Calculated properties

In2B5AlN8 (space group P3m1) was studied in PW91 (remark: doubtful: it includes the strain energy of another functional's geometry), where its formation energy equals -0.28 eV per atom.
Within GFN1-xTB (tight binding), ordered In0.75Ga0.25N (space group Cm) (+2.4% isotropic strain within the (001) plane) is found to have an energy relative to the unstrained cell of 6.945 meV/atom and a mean in-plane stress, positive in tension of 2.809 GPa.
rock-salt HfN (space group Fm-3m) (at p = 20 GPa) was studied in MACE-MPA-0 (machine-learned potential) (remark: without LO-TO splitting), where its highest zone-center phonon frequency equals 458 cm⁻¹.
Within r2SCAN, HfZrTaNb2N5 (space group Imm2) (remark: doubtful: it includes the strain energy of another functional's geometry) is found to have a formation energy of -1.48 eV per atom.
Within PBEsol, Ti5CN4 (space group R-3m) (-2% biaxial strain in the (0001) plane) is found to have a calculated band gap of 0.00 eV.
Within PBEsol, In2GaAl3P6 (space group P-4m2) (under biaxial strain of -3% in the (110) plane, other dimensions fixed) is found to have a mean distance to the nearest neighbour of 2.352 Å, a shortest distance from Ga to its first shell of neighbours of 2.337 Å and a longest distance from Ga to its first shell of neighbours of 2.337 Å.
Within r2SCAN+rVV10, InAlO3 (space group R3m) is found to have a formation energy of -2.64 eV per atom.
ordered K0.5Na0.5Ta0.5Nb0.5O3 (space group Pmmm) (-1.6% isotropic strain within the (100) plane) was studied in PBEsol, where its energy relative to the unstrained cell equals 10.88 meV/atom and its mean in-plane stress, positive in tension equals -8.697 GPa.
Ag5Ti2F13 (space group C2/m) (+1.5% isotropic strain within the (001) plane) was studied in PET-MAD-S 1.6 (machine-learned potential), where its volume equals 13.6 Å³ per atom.
NbO2 (space group R3m) was studied in PBE+D3(BJ), where its volume equals 12.3 Å³ per atom. Experimentally, NbO2 (I41/a) has a volume of 11.71 Å³/atom (diffraction).
Within PBEsol, Ga2AlP3 (space group P3m1) (+1.2% biaxial strain in the (0001) plane) is found to have a lattice constant a of 3.901 Å, a lattice constant c of 18.76 Å, a density of 3.484 g/cm³, a mean distance to the nearest neighbour of 2.362 Å, a shortest distance from Ga to its first shell of neighbours of 2.356 Å and a longest distance from Ga to its first shell of neighbours of 2.380 Å.
Within rev-vdW-DF2, ordered Sn0.25Ge0.75Se (space group Pm) (-1.5% isotropic strain within the (001) plane) is found to have a lattice constant a of 4.350 Å, a lattice constant b of 3.904 Å, a lattice constant c of 11.28 Å, a density of 5.656 g/cm³, a mean distance to the nearest neighbour of 2.613 Å and a shortest distance from Sn to its first shell of neighbours of 2.784 Å.
ordered Ga0.5Al0.5As (space group P3m1) was studied in PBE+D3(BJ) (remark: without LO-TO splitting), where its highest zone-center phonon frequency equals 360 cm⁻¹.
TaSbSe5 (space group I4mm) was studied in MACE-MPA-0 (machine-learned potential), where its volume equals 47.3 Å³ per atom.
Within r2SCAN, cubic perovskite KNiF3 (space group Pm-3m) (+1.5% biaxial strain in the (001) plane) (remark: not the ground state) is found to have a net magnetic moment of 0.40 μB per atom.
Within HSE06@PBE, ordered Hg0.25Mg0.75S0.5Se0.5 (space group P3m1) (under biaxial strain of -3% in the (11-20) plane, other dimensions fixed) is found to have a calculated smallest direct gap of 2.208 eV.
Within rigid-ion Morse (force field), cubic BaZrO3 (space group Pm-3m) ([001], [110] shear strain component = +0.75%) is found to have an energy relative to the unstrained cell of 0.215 meV/atom and a shear stress of 0.621 GPa.
Within PBE, zinc-blende GaAs (space group F-43m) (-1.5% uniaxial strain along [111]) (remark: without LO-TO splitting) is found to have a highest zone-center phonon frequency of 259 cm⁻¹. Measurements on unstrained GaAs (F-43m) find a highest zone-centre phonon of 267.5 cm⁻¹ (zone-centre TO phonon).
InGa2P3 (space group I-4m2) (uniaxial strain ∥ [100]: -3.6%) was studied in rev-vdW-DF2, where its hole mass (harmonic mean over directions) equals 0.154 m_e, its energy relative to the unstrained cell equals 10.47 meV/atom and its uniaxial stress, positive in tension equals -4.284 GPa.
Al5BN6 (space group P3m1) (at p = 5 GPa) was studied in PBEsol, where its hole mass (harmonic mean over directions) equals 0.882 m_e.
Within LDA, Ga3PSb2 (space group C2221) is found to have an energy relative to the I-4m2 order of -25.55 meV/atom.
Within LDA, Ti4C3 (space group R-3m) is found to have a density of states within about 0.2 eV of the Fermi level of 0.742 states/eV per atom.
Within r2SCAN, Cu2Te (space group Imm2) (remark: doubtful: it includes the strain energy of another functional's geometry) is found to have an energy relative to the Fm-3m structure of 5.22 meV/atom.
Within PBE, Ca2Mg4AsBi3 (space group Cm) (uniaxial strain ∥ [001]: -2.4%) is found to have a longest distance from As to its first shell of neighbours of 2.776 Å and a mean transverse strain of 0.662 %.
In4Al2B2Sb3As5 (space group P1) was studied in PET-OMAD-S+D3(BJ) (machine-learned potential), where its formation energy equals 0.09 eV per atom.
Within HSE06, ordered Cd0.5Zn0.5Te (space group P3m1) is found to have a calculated band gap of 1.68 eV.
CsBaBr3 (space group Pnma) was studied in LAK, where its mean electron effective mass equals 0.39 electron masses.
ordered WS0.75Se1.25 (space group P3m1) (uniaxial strain ∥ [0001]: +0.75%) was studied in r2SCAN+D3(BJ), where its mean transverse strain equals -0.027 %.
InGa3Al2N6 (space group Cm) (+2% isotropic strain within the (001) plane) was studied in PET-OMAD-S (machine-learned potential), where its volume equals 12.0 Å³ per atom.
Within PBEsol, SnCdSSe (space group R3m) (using the SnGeSSe cell parameters) (remark: doubtful: it relaxed to a cell whose proportions differ from the given one's by over 8%; without LO-TO splitting) is found to have a highest zone-center phonon frequency of 195 cm⁻¹.
Within PBEsol, In5P4Sb (space group R3m) (-1% biaxial strain in the (0001) plane) is found to have a volume of 26.7 Å³ per atom.
Within RPBE, hexagonal close-packed Zr is found to have a lowest optical phonon at the zone centre (negative if imaginary) of 75.45 cm⁻¹.